Computed values

Ba2SrCaCu [P4/mmm] by HSE => computed band gap 0.00 eV
Co₂B (dicobalt boride) [I4/mcm, tetragonal], -0.8% (001) biaxial strain by optB88-vdW => mean density of states in a window of roughly ±0.2 eV centred on E_F 1.021 states/eV per atom, DOS spin polarization near E_F -50.51 %, highest spin magnetic moment among all atomic sites 0.944 μ_B [experiment: unstrained Co2B (tetragonal CuAl2-type, I4/mcm): ordered moment = 0.8 μB (for Co)]